With r²SCAN+rVV10, we obtain for Cl1 Hf1 N1 [R-3m] (remark: without LO-TO splitting) a highest optical phonon frequency at Γ of 643 cm^-1. When it is measured, the highest zone-centre phonon is 633 cm⁻¹ (Raman spectroscopy). Calculations on hexagonal La2O3 (+1.5% (10-10) biaxial strain) with PBEsol (remark: without LO-TO splitting) yield a highest optical phonon frequency at Γ of 435 cm^-1. When unstrained La2O3 (P-3m1) is measured, the highest zone-centre phonon is 408 cm⁻¹ (single crystal, Raman spectroscopy).